Ni3(PO4)2·8H2O (C2/m): calculated and measured properties

### Density
| source | value | notes |
|---|---|---|
| r2SCAN+U+rVV10 | 2.99 g/cm³ | calculated |
| expt. | 2.85 g/cm³ | arupite, calculated from X-ray cell |

### Volume
| source | value | notes |
|---|---|---|
| r2SCAN+U+rVV10 | 7.67 Å³/atom | calculated |
| expt. | 7.99 Å³/atom | 298 K, diffraction |